cadmium telluromolybdate (CdMoTeO6) (space group No. 113) by revPBE (remark: it relaxed far from the starting structure) -> lattice constant a 5.384 Å, unit-cell parameter c 10.956 Å [observed: a = 5.284 Å (tetragonal)]
CoGa3 (space group No. 136) by HSE06+D3 -> V/N 14.6 Å³ per atom [observed: volume = 15.33 Å³/atom (diffraction)]
indium trichloride (InCl3) (space group No. 12) by optB86b-vdW -> heat of formation -1.30 eV atom⁻¹ [observed: formation enthalpy = -537 kJ/mol (298 K)]
barium pentatitanate (BaTi5O11) (space group No. 14) by revPBE+D3 -> lattice constant a 7.547 Å, unit cell dimension b 14.082 Å, unit-cell parameter c 9.925 Å, unit-cell angle β 130.24 deg
Zr3Al (space group Pm-3m) by AM05 -> net magnetization 0.00 μB/atom
yttrium hexaboride (YB6) (space group No. 221) by LDA -> V/N 9.4 Å³ per atom
CsB3O5 (space group P212121) by revPBE+D3 -> lattice constant a 6.431 Å, unit cell dimension b 8.613 Å, unit-cell parameter c 9.098 Å [observed: a = 6.18, b = 8.48, c = 9.17 Å (diffraction, on the paper's own axes)]
monoclinic chromous sulfide by BLYP -> heat of formation -0.52 eV atom⁻¹ [observed: formation enthalpy = -155.6 kJ/mol (monoclinic, 298 K)]
Ag2I3O11V (space group No. 61) by BLYP -> lattice constant a 7.351 Å, unit cell dimension b 36.838 Å, unit-cell parameter c 8.475 Å
perovskite barium zirconium trisulfide (space group No. 62), r2SCAN+rVV10 optimized structure by QSGW -> computed smallest direct gap 2.35 eV [observed: band gap = 1.73 eV (perovskite, direct, UV-Vis and photoluminescence)]
HgS8Sb4 (space group No. 15) by SCAN -> lattice constant a 22.063 Å, unit cell dimension b 3.944 Å, unit-cell parameter c 30.534 Å, unit-cell angle β 104.43 deg
anhydrous lithium hydroxide (LiOH) (space group No. 129) by PBE+D3 -> heat of formation -1.61 eV atom⁻¹ [observed: formation enthalpy = -484.93 kJ/mol, or -1.6753 eV/atom (298.15 K)]
triclinic zinc molybdenum oxide by PBE+D3 (remark: D3 may have made this false) -> lattice constant a 6.986 Å, unit cell dimension b 8.396 Å, unit-cell parameter c 9.692 Å, α 96.81 deg, unit-cell angle β 106.78 deg, unit cell angle ∠(a, b) 101.65 deg
Al3H3Mn2O14Si3 (space group No. 11) by r2SCAN+rVV10 -> spin contribution to the Mn magnetic moment 4.23 μB
Au3Y (space group No. 59) by PBE+D3 -> lattice constant a 4.980 Å, unit cell dimension b 6.086 Å, unit-cell parameter c 5.111 Å
strontium bismuth niobium oxide (SrBi2Nb2O9) (space group No. 36) by r2SCAN+rVV10 -> cohesive energy per atom 5.86 eV atom⁻¹
tetragonal CsAuI3 perovskite (space group I4/mmm) by r²SCAN -> heat of formation -0.83 eV atom⁻¹
LuAu2 (space group I4/mmm) by HSE06 -> lattice constant a 3.671 Å, unit-cell parameter c 8.948 Å [observed: a = 3.623, c = 8.875 Å (MoSi2 type)]
CeSn3 (space group Pm-3m) by vdW-DF3-opt2 -> spin contribution to the Ce magnetic moment 0.71 μB
greenockite (cadmium monosulfide) by r2SCANh -> computed bandgap energy 2.22 eV [observed: band gap = 2.53 eV (hexagonal)]
rhombohedral Sb2Te3 (space group R-3m) by rev-vdW-DF2 -> lattice constant a 4.321 Å, unit-cell parameter c 30.377 Å [observed: a = 4.25 Å (hexagonal cell)]
EuGe3Ir (space group No. 107) by r²SCAN (remark: in its own antiferromagnetic order) -> net magnetization 0.00 μB/atom [observed: saturation moment per atom = 1.4 μB (single crystal, in a saturating field, high-field magnetization)]
double perovskite barium gadolinium niobate (space group No. 87) by PBE+D3 -> static k value 49.8 [observed: static permittivity = 40 (Hakki-Coleman resonator)]
NbS2Cl2 (space group C2/m) by GGA-PBE (remark: it relaxed far from the starting structure) -> computed smallest direct gap 1.57 eV
uranium trisilicide (USi3) (space group No. 221) by RPBE -> heat of formation -0.36 eV atom⁻¹ [observed: formation enthalpy = -0.343 eV/atom (298 K)]
half-Heusler lithium zinc phosphide by r2SCANh -> V/N 15.5 Å³ per atom [observed: volume = 16.08 Å³/atom (diffraction)]
NaCl-type sodium bromide by r2SCAN-L (remark: without LO-TO splitting) -> highest-frequency Γ mode without LO–TO splitting 140 cm-1 [observed: NaBr (Fm-3m): highest zone-centre phonon = 135 cm⁻¹ (film, far-infrared transmission)]
BiMn2O5 (space group Pbam) by LAK -> spin contribution to the Mn magnetic moment 3.27 μB
indium monoiodide (InI) (space group No. 63) by MACE-MPA-0 (a learned potential that was trained on PBE), at its own relaxed structure and not DFT's -> heat of formation -0.48 eV atom⁻¹ [observed: formation enthalpy = -116.3 kJ/mol (298 K)]
neodymium zirconium oxide (Nd2Zr2O7) (space group No. 227) by r2SCAN0 (remark: the highest polar mode's) -> zone-center TO phonon frequency 516 cm-1
body-centered cubic elemental potassium by r²SCAN -> bulk modulus K 3 GPa [observed: bulk modulus = 3.2 GPa (bcc, 298 K)]
ZrB12 (space group Fm-3m) by r2SCAN+rVV10 -> lattice constant a 7.387 Å [observed: a = 7.408 Å (cubic)]